First-principles data

When Sr2CuO3 (Immm) is measured, a = 12.709, b = 3.914, c = 3.499 Å (orthorhombic, linear Cu-O chains, powder X-ray diffraction, on the paper's own axes). According to PBEsol, distrontium copper trioxide (Immm) has a length of lattice vector a of 3.484 Å, a b of 3.913 Å and a length of lattice vector c of 12.49 Å.

At the PBE level, a Si_P center in ordered InAs₀.₂₅P₀.₇₅ (P4̄3m) (substitution level 1/12) shows a length of lattice vector a of 6.010 Å, an avg. dopant–NN distance (4 neighbors) of 2.582 Å and a change in average atomic volume of 0.427 %.

At the PBE level, hafnium tungsten nitride (HfWN₂) (P6̄) shows a length of lattice vector a of 5.232 Å, a length of lattice vector c of 5.880 Å, a ρ of 13.95 g cm⁻³, a nearest-neighbor distance averaged over all atoms of 2.122 Å and an average distance from W to its 6 nearest neighbors of 2.153 Å.

At the PBE level, a P_C center in AgCd₂CCl (P4mm) (substitution level 1/8) shows a length of lattice vector a of 4.689 Å, a length of lattice vector c of 4.488 Å, an avg. dopant–NN distance (6 neighbors) of 2.519 Å and a change in average atomic volume of 3.657 %.

At the LDA level, ordered ZnS₀.₈₇₅Se₀.₁₂₅ (P3m1) shows a length of lattice vector a of 3.772 Å and a length of lattice vector c of 24.70 Å.

At the PBEsol level, Al substituting for Zn in BaZnAsF (P4/nmm) (25% Al) shows a length of lattice vector a of 4.290 Å, a length of lattice vector c of 9.182 Å, an avg. dopant–NN distance (4 neighbors) of 2.545 Å and a change in average atomic volume of 1.238 %.

Measurements on WP (Pnma) find a = 5.732, b = 3.249, c = 6.225 Å (single crystal, 120 K, single-crystal XRD, on the paper's own axes) and a density of 12.3 g/cm³ (MnP-type). At the LDA level, MnP-type tungsten monophosphide shows a length of lattice vector a of 5.662 Å, a b of 3.211 Å, a length of lattice vector c of 6.190 Å, a ρ of 12.68 g cm⁻³, a nearest-neighbor distance averaged over all atoms of 2.444 Å and a min. internuclear distance of 2.444 Å.

At the PBE level, Cd2SSe (R3m) shows a length of lattice vector a of 4.275 Å, a length of lattice vector c of 20.98 Å, a ρ of 5.038 g cm⁻³, a nearest-neighbor distance averaged over all atoms of 2.591 Å and a min. internuclear distance of 2.561 Å.

At the r2SCAN level, a C_N center (site 1 of 5) in yttrium scandium indium nitride (YSc₂In₂N₅) (Imm2) (substitution level 1/15) shows a length of lattice vector a of 3.317 Å, a b of 4.678 Å, a length of lattice vector c of 16.34 Å, an avg. dopant–NN distance (6 neighbors) of 2.339 Å and a change in average atomic volume of 0.905 %.

According to PBE, ordered In₀.₂₅Al₀.₂₅Ga₀.₅ (Pmmm) has a length of lattice vector a of 3.055 Å, a b of 3.998 Å, a length of lattice vector c of 6.711 Å, a ρ of 5.697 g cm⁻³, a nearest-neighbor distance averaged over all atoms of 2.944 Å and an average distance from Al to its 11 nearest neighbors of 2.975 Å.

At the PBE+D3(BJ) level, TaWSSe3 (P3m1) shows a length of lattice vector a of 3.323 Å and a length of lattice vector c of 12.52 Å.

Measurements on PtSb2 (Pa-3) find a = 6.43 Å (powder X-ray diffraction with silicon standard). At the PBEsol level, pyrite-type platinum diantimonide (Pa3̄) shows a length of lattice vector a of 6.460 Å.

According to PBE, a Ge_Al center in aluminium antimonide (P3m1) (substitution level 1/18) has a length of lattice vector a of 4.405 Å, a length of lattice vector c of 7.230 Å, an avg. dopant–NN distance (4 neighbors) of 2.759 Å and a change in average atomic volume of 0.450 %.

At the PBEsol level, intermetallic AuCuSn₂ (P6̄m2) shows a length of lattice vector a of 4.231 Å, a length of lattice vector c of 10.51 Å, a ρ of 10.15 g cm⁻³, a nearest-neighbor distance averaged over all atoms of 2.636 Å and a min. internuclear distance of 2.433 Å.

According to PBEsol, a Ge_Bi center (site 2 of 2) in bismuth iron aluminum oxide (Bi₂FeAlO₆) (R3) (substitution level 1/8) (remark: not the ground state) has a length of lattice vector a of 5.434 Å, a length of lattice vector c of 13.46 Å, an avg. dopant–NN distance (6 neighbors) of 2.021 Å and a change in average atomic volume of -2.153 %.

As measured, Tl2As2SnS6 (P-3) has a = 6.706 Å (single crystal, 293 K, single-crystal X-ray diffraction). According to r2SCAN, erniggliite (Tl₂As₂SnS₆) has a length of lattice vector a of 6.716 Å and a length of lattice vector c of 7.295 Å.